DFT results

According to MACE-MPA-0 (machine-learned potential), Ag2 Hg1 Se1 Si1 Te3 [Cm, no. 8] (Cm-ordered, unlike-pair fraction 67%) has a volume of 31.3 Å^3/atom.

At the HSE06+BSE level, TlI-type SnS (+1.6% uniaxial deformation along [010]) shows a median ħω of optical transitions of 2.790 eV.

According to BLYP, Ca1 Hf1 N2 [Pmmn, no. 59] has an E_form of -1.78 eV per atom.

At the r2SCAN level, Co2 Sn1 Zr2 [P4/mbm, no. 127] ([001] axis strained by +3%, remaining dimensions unchanged) shows a density of states within about 0.2 eV of the Fermi energy of 0.845 states/eV per atom, an elastic strain energy of 9.148 meV atom⁻¹ and an axial stress under uniaxial loading (tensile positive) of 5.689 GPa.

According to r2SCAN+rVV10, Mg1 S1 [P6_3mc, no. 186] (starting from the P63mc structure) has a calculated direct gap Eg,dir of 4.083 eV.

Experimentally, ZrCo2Al (Fm-3m) has a saturation moment per atom of 0.152 μB (at 4.2 or 5 K). According to LDA, Heusler ZrCo2Al has a net magnetization of 0.00 μB/atom.

At the PBEsol+SOC level, Al3 Mn1 [P4_2/mnm, no. 136] (+0.8% isotropic strain within the (001) plane) shows a density of states within about 0.4 eV of the Fermi energy of 0.388 states/eV per atom, a maximum site-projected spin moment of 0.970 μ_B and a highest atom-resolved orbital moment mL in absolute value of 0.014 μ_B.

At the PBEsol level, Fe1 Ga1 Mo2 N1 [P4/mmm, no. 123] (in the Cr2FeGaN lattice) shows an elastic constant C13 of 282.0 GPa, an elastic constant C33 of 628.3 GPa, an elastic constant C44 of 149.7 GPa, a maximum site-projected spin moment of 1.002 μ_B, a Poisson's ratio νH in the Hill approximation of 0.318 and a longitudinal wave speed cL in a polycrystal of 8.520 km/s.

According to PET-MAD-S 1.6 (machine-learned potential), Ba1 Ir2 Tl5 [Immm, no. 71] (at 3 gigapascals) has a volume of 24.8 Å^3/atom.

According to LDA, Ti2GaC MAX phase [P6_3/mmc, no. 194] has a calculated E_gap of 0.00 eV.

At the PBEsol level, MgSn2As2 [Cmc21] shows a density of 5.648 g cm⁻³, an average nearest-neighbour interatomic distance of 2.768 Å, an a of 4.387 Å, a lattice parameter b of 16.23 Å, a c-axis length of 6.798 Å and an average As-site bond length (first coordination sphere) of 2.917 Å.

Experiment gives unstrained Si (phase not stated) an electron mass of 0.19 m_e (lowest value of the anisotropic mass). At the MS0 level, open-framework Si (Si24) (+0.8% uniaxial deformation along [001]) shows an electron effective mass m* of 0.32 m0.

At the LDA level, MgNb2Pt9 [P4/mmm] shows a density of states within about 0.4 eV of the Fermi energy of 0.532 states/eV per atom.

At the PBEsol level, Co6 Se1 Sn1 Te1 [I4mm, no. 107] (ferromagnetic configuration) (remark: doubtful) shows a net magnetization of 0.41 μB/atom.

According to HSE06, C3 Cr2 N1 Ti2 [R-3m, no. 166] has a calculated E_gap of 0.00 eV.

According to HSE06, Pb1 S2 Te3 Zn4 [Cm, no. 8] (in the CdZn4S2Te3 lattice) has an average nearest-neighbour interatomic distance of 2.444 Å and a mean bond length between the Pb site and its 4 nearest neighbours of 2.916 Å.

At the WC level, Si3 Sn1 [P-4m2, no. 115] shows a calculated E_gap of 0.00 eV.

At the HSE06+BSE level, Ba1 F1 Ga1 O4 Sr2 [I4/mcm, no. 140] shows a binding energy E_bind of the lowest momentum-direct exciton of 0.710 eV, a first bright exciton energy EX of 5.139 eV and a RI at 589 nm (incl. excitons) of 1.905.

In experiments on H1 I1 (C2/c), the volume is 28.91 Å³/atom (diffraction). At the HSE06+D3 level, H1 I1 [Pnma, no. 62] shows a volume of 32.3 Å^3/atom.

According to SevenNet-l3i5 (machine-learned potential), Be2 Cu1 Sc1 Te4 [I-42m, no. 121] has a polycrystalline shear modulus in the Voigt-Reuss-Hill approximation of 16.59 GPa, an aggregate Young's modulus Y (VRH) of 44.39 GPa, an elastic constant C11 of 56.46 GPa, an elastic constant C12 of 38.08 GPa, an elastic constant C13 of 38.53 GPa and an elastic constant C33 of 69.31 GPa.

According to LDA, CdI2-type SiS2 (at 4 gigapascals) has a calculated E_gap of 0.83 eV.

According to r2SCAN, Ba1 O3 Zn2 [Immm, no. 71] has a volume of 13.3 Å^3/atom.

Experimentally, C14H8Se2 (Pbca) at ambient pressure has a volume of 11.95 Å³/atom (293 K, diffraction). According to HSE06+D3, C14H8Se2 [Pbca, no. 61] (at 4 gigapascals) has a volume of 9.6 Å^3/atom.

At the HSE06+D3 level, C14H18Au2Cl4N2 [C2/m, no. 12] (+1.5% isotropic strain within the (001) plane) shows a calculated direct gap Eg,dir of 2.804 eV, an elastic strain energy of 0.148 meV atom⁻¹ and a mean biaxial stress (tension positive) of 0.379 GPa.

According to LDA, C4H5N3O2 [P1, no. 1] (+2% uniaxial deformation along [010]) has a mh* (harmonic average over directions) of 1.800 m0.

Experimentally, Np1 S1 (Fm-3m) has an ordered moment of 0.9 μB (NaCl type, for Np). According to PBEsol, Np1 S1 [Fm-3m, no. 225] has an elastic constant C44 of 23.07 GPa, a maximum site-projected spin moment of 3.534 μ_B, a Poisson's ratio νH in the Hill approximation of 0.290, a longitudinal wave speed cL in a polycrystal of 4.062 km/s, an isotropic aggregate VS of 2.210 km/s and a θD^el of 272.1 K.

According to r2SCAN50, InAl3As2Sb2 [P3m1] has a calculated direct gap Eg,dir of 2.317 eV.

According to PBEsol, O6 Pb2 Sn1 Zr1 [Pmm2, no. 25] (+2% isotropic strain within the (001) plane) has a calculated direct gap Eg,dir of 2.629 eV.

According to WC, Hg1 S4 Zn3 [R3m, no. 160] has an electron effective mass m* of 0.12 m0.

At the PBEsol level, Mg1 Pd3 [Pmmn, no. 59] shows a density of states within about 0.2 eV of the Fermi energy of 0.775 states/eV per atom.

At the PET-OMat-S (machine-learned potential) level, Mg1 Ni2 Zr1 [P4/mmm, no. 123] (P4/mmm-ordered, unlike-pair fraction 33%) shows a total energy with respect to the Fm-3m-ordered phase of 43.98 meV atom⁻¹.

According to rev-vdW-DF2, TaNb2ReS8 [P-6m2] has a volume of 18.9 Å^3/atom.